## CoPtZr<sub>2</sub> (Pmc2<sub>1</sub>, orthorhombic)
MACE-MPA-0 (machine-learned potential) results
bulk elastic modulus: 144 GPa

## HfNiSi<sub>2</sub>Ta (C2/m, monoclinic), (010) surface, 7.6 Å slab
HSE06 results
average DOS within approximately ±0.2 eV of the Fermi level: 0.460 states/eV per atom

## Ba3Ta4O12 (Im-3m), Sb substituting for Ta, 1 in 8
HSE06 results
ΔE<sub>sub</sub>: 4.97 eV

## Mn (Pm-3n, cubic)
r2SCAN results
mean atomic volume: 10.5 A^3/atom
observed: Mn (I-43m): volume 12.21 Å³/atom (298 K, diffraction)

## Cu<sub>4</sub>MoPt<sub>5</sub> (P4/mmm, tetragonal), (101) surface, 8.2 Å slab
r2SCAN+D3(BJ)+SOC results
work function: 4.93 eV

## In<sub>2</sub>NTi<sub>6</sub> (Fm-3m, cubic), (111) surface, 14.3 Å slab
PBEsol results
work function: 4.51 eV

## Se<sub>4</sub>Ti<sub>5</sub> (I4/m, tetragonal), Cd incorporated on the Ti sublattice (Cd<sub>Ti</sub>) (7-fold site), substituted fraction x = 1/15
HSE06 results
remark: doubtful: it includes the strain energy of another functional's geometry
ΔE<sub>sub</sub>: 2.56 eV

## CK<sub>2</sub>N<sub>2</sub> (C2/m, monoclinic), (100) surface, 10.9 Å slab
r2SCAN+D3(BJ) results
conduction band minimum below the vacuum level: 0.82 eV

## CsNa5Bi2 (P3m1), neutral Na-on-Bi antisite (11-fold site), 32-atom cell
r2SCAN results
remark: doubtful
total spin magnetic moment of the cell: 0.250 Bohr magnetons
max. atomic spin moment m<sub>s</sub>: 0.005 Bohr magnetons

## Cs2SiH6 (Fm-3m), Ga substituting for Si, 1 in 8
WC results
remark: doubtful: it includes the strain energy of another functional's geometry
ΔE<sub>sub</sub>: 2.60 eV

## B<sub>2</sub>Ru, (100) thin film, approx. thickness 10 Å, Ir instead of the outermost Ru
PBEsol results
mean nearest-neighbour (NN) spacing: 1.896 Å
geometric thickness (center to center of the outermost atoms): 8.554 Å
shortest interatomic distance between a substituted site and the remainder of the film: 2.068 Å

## ZrSn3O8 (I-42m)
LDA results
mean atomic volume: 11.1 A^3/atom

## AlNaSi (P4/nmm, tetragonal), neutral Al-on-Na antisite defect (Al<sub>Na</sub>), supercell of 24 atoms
PBEsol results
average DOS within approximately ±0.4 eV of the Fermi level: 0.213 states/eV per atom

## ordered PbSe<sub>0.5</sub>Te<sub>0.5</sub> (Pmmn, orthorhombic), neutral F interstitial (F<sub>i</sub>), supercell of 32 atoms
r2SCAN results
maximum host-atom displacement: 0.389 Å

## MoNTa (P4/nmm, tetragonal), (110) surface, 10.8 Å slab
LDA results
work function: 4.12 eV

## Al<sub>2</sub>SrTe<sub>4</sub>, (100) thin film, thickness: approx. 12 Å, indexing: ordered cell, substitution: S for outermost Te
TASK results
ionisation energy: 5.56 eV

## BaNiO3 (P63mc)
HSE06 results
computed widest band gap in the vicinity of the Fermi level: 3.340 eV
computed E<sub>LUMO</sub> − E<sub>HOMO</sub>: 3.340 eV

## SeSiTh (I4/mmm, tetragonal), neutral vacant Se site (Va<sub>Se</sub>), 30-atom host supercell, chemical potentials taken from the elemental phases
PET-MAD-S 1.6 (machine-learned potential) results
E<sub>f</sub>: 4.97 eV

## CaAlSiH (P3m1), (11-20) surface, 8.2 Å film
HSE06 results
conduction band minimum below the vacuum level: 3.40 eV

## Al<sub>5</sub>Rh<sub>4</sub>Ta (P4/mmm, tetragonal), Co incorporated on the Al sublattice (Co<sub>Al</sub>) (site 1 of 3), substituted fraction x = 1/20
r2SCAN results
average DOS within approximately ±0.4 eV of the Fermi level: 0.287 states/eV per atom
near-E<sub>F</sub> spin polarization: -3.45 %
total spin magnetic moment of the cell: 2.576 Bohr magnetons
max. atomic spin moment m<sub>s</sub>: 2.150 Bohr magnetons

## As<sub>2</sub>FeZr<sub>6</sub> (P-62m, hexagonal), Sn incorporated on the As sublattice (Sn<sub>As</sub>), substituted fraction x = 1/6
r2SCAN results
average DOS within approximately ±0.4 eV of the Fermi level: 0.895 states/eV per atom

## CrRh2 (Cmcm), (010) surface, 13.7 Å film
PBEsol results
work function: 5.09 eV

## Cu<sub>6</sub>LaNi<sub>6</sub> (C2/m, monoclinic), Co incorporated on the Ni sublattice (Co<sub>Ni</sub>) (12-fold site), substituted fraction x = 1/12
AM05 results
remark: doubtful: it includes the strain energy of another functional's geometry
ΔE<sub>sub</sub>: 0.63 eV

## B<sub>3</sub>Ni<sub>7</sub> (P6<sub>3</sub>mc, hexagonal), neutral vacant Ni site (Va<sub>Ni</sub>) (site 3 of 3), in the boron-rich limit, using a cell of 40 atoms
r2SCAN results
E<sub>f</sub>: 1.03 eV